(001) MgHf2O5 surface (Cmcm, No. 63), thickness t = 10.5 Å
functional: PBE
IP: 5.4 eV

(010) In2BrI surface (Amm2, No. 38), thickness t = 4.6 Å
functional: LDA
IP: 5.5 eV

ScGeBiTe4, sheet
functional: HSE03
remark: doubtful
IP: 6.0 eV

aluminum nitride, 2D sheet
functional: HSE06
IP: 6.0 eV

(11-20) KO3Cl phase II surface, thickness t = 5.7 Å
functional: PBEsol
IP: 6.7 eV

(11-20) cadmium sulfide surface (P63/mmc, No. 194), thickness t = 7.6 Å
functional: r2SCAN+D3(BJ)
IP: 6.5 eV
experiment: CdS (P63mc): ionisation energy 7.26 eV (photoemission)

InS (C2/m), sheet, 3 layers
functional: PBE+D3(BJ)
IP: 5.8 eV

platinum disulfide (P-3m1, No. 164), 2D sheet, 3 ML
functional: PBE+D3(BJ)
IP: 5.4 eV

(11-20) In2GaAs3 surface (P3m1, No. 156), thickness t = 8.4 Å
functional: HSEsol
IP: 5.4 eV

(11-20) Ga5As2Sb3 surface (R3m, No. 160), thickness t = 4.2 Å
functional: PBE
IP: 4.8 eV

(11-20) Al2AsSb surface (P3m1, No. 156), thickness t = 8.4 Å
functional: HSE06
IP: 5.6 eV

(010) HZO surface (Pc, No. 7), thickness t = 5.2 Å
functional: rev-vdW-DF2
IP: 7.5 eV

lead telluride, (010)-oriented film, roughly 8 angstroms thick
functional: HSEsol
IP: 5.1 eV

(001) HfMoN2O2 surface (C2/m, No. 12), thickness t = 13.0 Å
functional: PBE0@PBE
IP: 8.1 eV

antimony selenide (Pnma, No. 62), 2D sheet, 3 ML
functional: HSE03
IP: 5.3 eV
experiment: Sb2Se3 (orthorhombic, Pbnm setting, Pnma): ionisation energy 5.13 eV ((100) face, XPS valence band edge and secondary electron cut-off)

Sn2SiGe3 (P3m1), (11-20) surface, 4.2 Å film, hydrogen-capped
functional: LDA
IP: 4.9 eV

(010) Na2MnCl4 surface (Pbam, No. 55), thickness t = 18.1 Å
functional: PBE
IP: 5.5 eV

(010) In2AlPAs2 surface (Cm, No. 8), thickness t = 6.3 Å
functional: LDA
IP: 5.3 eV

(11-20) MgCdS2 surface (R3m, No. 160), thickness t = 6.1 Å
functional: PBEsol
IP: 6.1 eV

(11-20) GeSi2 surface (P3m1, No. 156), 7.9 Å thick hydrogen-passivated film
functional: PBEsol
IP: 4.6 eV

GeBiSbTe4 (R3m, No. 160), 2D sheet, 1-layer
functional: rev-vdW-DF2
remark: doubtful
IP: 4.7 eV

(110) zincblende zinc sulfide surface, thickness t = 5.7 Å
functional: PBE
IP: 6.0 eV
experiment: ionisation energy 7.5 eV ((110) face, photoemission)

(11-20) Li2TaNbO6 surface (R-3, No. 148), thickness t = 7.7 Å
functional: PBEsol
IP: 6.9 eV

SnBiSbTe4 (R3m, No. 160), 2D sheet, 2 ML
functional: HSE06
remark: doubtful
IP: 5.0 eV

(010) Ge2N2O surface (Cmc21, No. 36), thickness t = 8.8 Å
functional: PBE
IP: 6.6 eV

GaAlN2, (100) film, about 10 Å thick ({11-20} on the underlying hexagonal axes), with Sb for the outermost Al
functional: PBEsol
IP: 5.1 eV

vacancy-ordered double perovskite potassium hexabromoplatinate(IV) (Fm-3m, No. 225), (111) facet, thickness t = 12.2 Å
functional: HSE06@PBE
IP: 7.1 eV

(001) Sc2SnO5 surface (Cmcm, No. 63), thickness t = 5.2 Å
functional: PBEsol
IP: 4.8 eV

(010) calcium plumbate surface (Pbam, No. 55), thickness t = 14.9 Å
functional: PBE
IP: 5.1 eV

zinc-blende ZnSe (F-43m), (110) surface, 6.0 Å film
functional: HSE06@PBE
IP: 6.4 eV
experiment: ionisation energy 6.82 eV ((110) face)

Sr2OS (R-3m), (11-20) surface, 5.9 Å film
functional: PBEsol
IP: 3.9 eV

(11-20) CdHgS2 surface (R3m, No. 160), thickness t = 10.5 Å
functional: PBEsol
IP: 5.8 eV